M'-yttrium tantalate [#13], F-on-O substitution (4-fold site), 1/16 substitution; DFT-r2SCAN; theoretical largest energy gap near the Fermi level: 4.051 eV; theoretical energy gap between occupied and unoccupied states: 0.398 eV; vs expt.: YTaO4 (P2/c): optical gap 5.1 eV (at an unstated temperature, from absorption and luminescence, on a powder)
NaLiY2Se4 [#12], (010)-oriented surface, t_film = 8.1 Å; HSE06@PBE; theoretical Eg: 3.1 eV
BeCdZnSe3 [#156], (11-20)-oriented surface, t_film = 4.0 Å; PBEsol+D3(BJ); electron affinity (EA): 3.5 eV
chalcopyrite BeSiAs2 [I-42d], neutral Si-on-Be antisite, 32-atom cell, from the pure elements; DFT (LDA) (remark: doubtful: it includes the strain energy of another functional's geometry); defect formation energy: 2.1 eV
rock-salt rubidium fluoride, (001)-oriented surface, t_film = 14.4 Å; DFT-r2SCAN; average distance from each atom to its closest neighbor: 2.786 Å; z_max − z_min of the slab's atomic positions: 11.25 Å; minimum atomic pair distance r_min: 2.767 Å
copper(II) selenide [#216]; DFT-PBEsol; cell length a: 5.400 Å; crystal density: 6.010 g cm⁻³; average distance from each atom to its closest neighbor: 2.338 Å; minimum atomic pair distance r_min: 2.338 Å; vs expt.: CuSe (klockmannite, P63/mmc): density 5.99 g/cm³ (natural mineral)
Hf2Ti4C3N3 [#1], Si-on-C substitution (site 3 of 3), 1/6 substitution; PET-MAD-S 1.6 (machine-learned potential); ΔE_sub: 3.4 eV
WRu3 [#194], (0001)-oriented surface, t_film = 4.3 Å; DFT (LDA) (remark: doubtful: it includes the strain energy of another functional's geometry); specific surface energy: 3.1 J/m²
CoPtAl2 [P4/mmm], (110) surface, 6.4 Å film; DFT (LDA); net magnetic moment μ: 0.0 μB/atom
SnMoS4, atomically thin sheet; DFT-PBEsol; cell length a: 3.277 Å; lattice parameter b: 6.211 Å; geometric thickness (center to center of the outermost atoms): 3.117 Å
BaPb2Zr2TiO9 [#156]; DFT-PBE; atomic volume: 14 Å³/atom
ZrTi3Re8 [P3m1]; revTPSS (remark: doubtful: it includes the strain energy of another functional's geometry); enthalpy of mixing ΔH_mix from the P63/mmc end members ZrRe2 and TiRe2: 3.890 meV/atom
2H-niobium disulfide [#194], atomically thin sheet, 2 layers thick; rVV10; density of states within about 0.2 eV of the Fermi energy: 0.960 states/eV per atom
cesium tin(IV) iodide double perovskite, Te-on-I substitution, 1/24 substitution; DFT-PBE; d_avg (doped site to nearest atom): 2.854 Å; volume change per atom: -1.431 %
Sb2SeSTe [P2/m], sheet, 1 layer; PBE+D3(BJ); cleavage energy Ecl: 0.4 J/m²
Sc6Y3GaN10 [Amm2]; vdW-DF-C09 (remark: doubtful: it includes the strain energy of another functional's geometry); enthalpy of formation: -2.1 eV/atom